DFT results

Crystal, Space group, System, observed, Method, Remark, Result
Sc4RuRh2Sn, R-3m, "substitutional indium on the tin site, 1 in 4", -, r²SCAN, -, density of electronic states g(E) within roughly 0.4 eV on either side of the Fermi level 0.467 states/eV per atom
Mg4Pd2GaAl, P-6m2, "(11-20) surface, 10.9 Å film", -, r²SCAN, -, density of electronic states g(E) within roughly 0.2 eV on either side of the Fermi level 0.489 states/eV per atom
Cu7Al3, C2/m, -, -, PET-OMat-S (machine-learned potential), without LO-TO splitting, ω_max(Γ) 309 cm-1
SrCa3Al4O10, P1, -, -, TPSSh, doubtful: it includes the strain energy of another functional's geometry, ΔE_mix vs. Ima2 Ca2Al2O5 and Ima2 Sr2Al2O5 3.639 meV/atom
K4ThO4, C2/m, "neutral thorium-on-potassium antisite defect (4-fold site), 27-atom cell, from the pure elements", -, BEEF-vdW, doubtful: it includes the strain energy of another functional's geometry, formation energy E_f -2.87 eV
PtCoO2, R-3m, "Re substituting for Co, 1 in 7", -, AM05+SOC, -, maximum local spin moment 1.658 Bohr magnetons; maximum magnitude of the site-projected orbital moment 0.026 Bohr magnetons
(110) Hf2MoPtSi2 surface, Pmn2_1, 9.7 Å film, -, r2SCAN+rVV10, -, specific surface energy 2.61 J m-2
(110) V4W3Mn surface, P4/mmm, 10.6 Å film, -, r²SCAN, -, average nearest-neighbor distance ⟨dNN⟩ 2.530 Å; geometric slab thickness excluding atomic radii 8.656 Å; minimum nearest-neighbour distance 2.319 Å
Li3NbO4, I-43m, "K substituting for Li, 1 in 12", -, AM05, -, calculated largest gap near EF 4.275 eV; calculated E_LUMO − E_HOMO 4.275 eV
Rb2CuCl2Br2, Cmce, -, volume = 30.52 Å³/atom (diffraction), r²SCAN, -, volume per atom 30.6 A^3/atom
Co3CuS8, R-3, "substitutional iridium on the cobalt site, 1 in 6", -, DFT-LDA, -, density of electronic states g(E) within roughly 0.4 eV on either side of the Fermi level 0.545 states/eV per atom; total magnetization of the cell 0.001 Bohr magnetons; maximum local spin moment 0.003 Bohr magnetons
Cr2GaSe4, Fd-3m, -, -, DFT-LDA, -, density of electronic states g(E) within roughly 0.4 eV on either side of the Fermi level 0.376 states/eV per atom; spin polarisation of the electronic states near the Fermi level 36.63 %; maximum local spin moment 3.143 Bohr magnetons
(110) K2VBr6 surface, C2/m, 11.7 Å film, -, vdW-DF2, -, total magnetic moment per atom 0.11 μB/atom
FePtCu2, I-4m2, -, -, r2SCAN+rVV10, -, density of electronic states g(E) within roughly 0.2 eV on either side of the Fermi level 0.576 states/eV per atom; average Fermi velocity 3.427 10⁵ m/s; spin polarisation of the electronic states near the Fermi level -58.65 %; maximum local spin moment 3.350 Bohr magnetons
CaScPt2Al, I-4m2, -, -, HSE, -, density of electronic states g(E) within roughly 0.4 eV on either side of the Fermi level 0.424 states/eV per atom
HfVSi2O7, C2, "substitutional nitrogen on the oxygen site (site 1 of 4), 1 in 21", -, HISS, -, calculated largest gap near EF 2.834 eV; calculated E_LUMO − E_HOMO 0.027 eV; total magnetization of the cell 8 Bohr magnetons; maximum local spin moment 2.450 Bohr magnetons